First-principles data

Calculations on ZnP2Cl in P21/c with r2SCAN yield a magnetic moment of 0.00 μB per atom.
Calculations on LuTc₂ Laves phase with r2SCAN yield a volume of 17.6 Å3/atom.
Calculations on Cr₄NNb in P4/nmm, no. 129 with r2SCAN yield a mass density of 7.10 g/cm^3, a decomposition energy ΔEd (compound minus competing phases) of 43 meV atom⁻¹, an atomisation energy per atom of 4.60 eV atom⁻¹ and a Fermi-level density of states of 0.24 per eV per atom.
Calculations on Cu₂LiPS₄ in Pmn2₁, no. 31 with r2SCAN yield an incompressibility of 27 GPa.
With r2SCAN, we obtain for Ge₃Mn₃Ni (111) in Pnma, no. 62 a surface energy γ of 1.26 J/m².
With r2SCAN, we obtain for B₄ReU in P3̄m1, no. 164 a formation enthalpy of -0.33 eV atom⁻¹.
Calculations on AgCa₇Cl₄Cu₆O₁₂ in Amm2, no. 38 with r²SCAN+rVV10 yield a formation enthalpy of -2.00 eV atom⁻¹.
With HSE06, we obtain for antifluorite Na₂O a calculated bandgap of 3.59 eV.
With HSEsol, we obtain for rhombohedral perovskite KNbO₃ a formation enthalpy of -2.67 eV atom⁻¹. Measurements on KNbO3 (orthorhombic perovskite, Amm2) find a formation enthalpy of -1336 kJ/mol, or -2.769 eV/atom (powder, 298 K, oxide melt solution calorimetry with thermochemical cycle).
Calculations on La₄O₉Y₂ (201̄) in C2/m, no. 12 (atoms: as cut) with r2SCAN yield a VBM depth below vacuum (semi-local functional) of 6.56 eV and an electron affinity χ from a semilocal functional of 2.66 eV.
Calculations on Li2GeSe2S in Cmc21 with r²SCAN+rVV10 yield a volume of 22.3 Å3/atom.
Calculations on CuInSe₂ in P2/m, no. 10 with r²SCAN+rVV10 yield a mass density of 5.85 g/cm^3, a decomposition energy ΔEd (compound minus competing phases) of 91 meV atom⁻¹ and an atomisation energy per atom of 3.49 eV atom⁻¹. Experiment gives CuInSe2 (I-42d) a cohesive energy of 3.239 eV per atom (mass spectrometry). Experiment gives CuInSe2 (chalcopyrite, I-42d) a density of 5.77 g/cm³.
With r2SCAN, we obtain for the (101) surface of FeIr4 in I4/m a surface energy γ of 2.87 J/m².
Calculations on Al₂F₁₂Sr₃ (110) in Ia3̄d, no. 230 with r2SCAN yield a surface energy γ of 0.53 J/m².
With HSE06, we obtain for GeIn₂MgN₄ in I4̄2m, no. 121 a calculated Eg (direct) of 1.94 eV.
Calculations on Ca₄InIr in F4̄3m, no. 216 with r2SCAN yield an incompressibility of 38 GPa.
With r²SCAN+rVV10, we obtain for S₂V in P6₃/mmc, no. 194 a volume of 17.5 Å3/atom.
Calculations on Cu7Si2 in C2/c with r2SCAN yield a shear modulus G of 55 GPa and a modulus of elasticity of 148 GPa.
With r2SCAN, we obtain for ClF₄Li in I4̄, no. 82 a magnetic moment of 0.00 μB per atom.
Calculations on Sc₂Se₂Te in C2, no. 5 with r²SCAN+rVV10 yield a mass density of 4.86 g/cm^3, a decomposition energy ΔEd (compound minus competing phases) of 18 meV atom⁻¹ and an atomisation energy per atom of 5.05 eV atom⁻¹.
Calculations on Al₂Ba₂La₈O₃Sb₂ in I4/mmm, no. 139 with r²SCAN+rVV10 yield an incompressibility of 59 GPa.
Calculations on AgO₃Ta in R3̄c, no. 167 with PBEsol yield a formation enthalpy of -2.02 eV atom⁻¹.
Calculations on N₄TiVZr₂ in R3̄m, no. 166 (compare: mixture) with LDA yield a V0 (LDA) of 10.13 Å3/atom, an energy of formation ΔEf (DFT-LDA) of -1.885 eV atom⁻¹ and a maximum atomic moment m_max within the LDA of 0.00 μB.
With HSE06, we obtain for AgBaLiTe₂ in I4̄m2, no. 119 a calculated bandgap of 1.50 eV.
Calculations on NbS₂₆Ti₆V₇ (0001) in P3̄, no. 147 with the study of adsorption in HSE06 (starting from r²SCAN's structures) (remark: on one of two sides that nearly tie) yield an energy of hydrogen adsorption with the Heyd–Scuseria–Ernzerhof (HSE06) functional of -0.74 eV.
Calculations on O₃W in P3̄m1, no. 164 with r2SCAN yield a formation enthalpy of -2.31 eV atom⁻¹. Measurements on O3W (P21/c) find a formation enthalpy of -842.9 kJ/mol.
With r²SCAN+U, we obtain for Vac_O× in Ba₂IrNiO₆ in P6̄m2, no. 187 a change in net magnetic moment per vacancy of 0.01 μB.
With r²SCAN+rVV10, we obtain for FFeN₇₀W₄ (101) in P1, no. 1 a surface energy γ of 0.15 J/m².
Calculations on Al₃GaH₂₄Mg₄Na₄ in P3̄1c, no. 163 with r2SCAN yield a shear modulus G of 20 GPa and a modulus of elasticity of 49 GPa.
Calculations on Ba₄O₁₁Sc₂Zr₂ in P4/mmm, no. 123 with HSE06 yield a calculated bandgap of 3.22 eV.
With GW (G0W0 from r²SCAN), we obtain for hexagonal Dy₂O₃ (remark: 4f levels left out) a calculated bandgap of 6.38 eV. In the lab, Dy2O3 (Ia-3) shows a band gap of 5.0 eV.
Calculations on Au₂Pt₃ in R3̄m, no. 166 with r2SCAN yield a volume of 16.1 Å3/atom.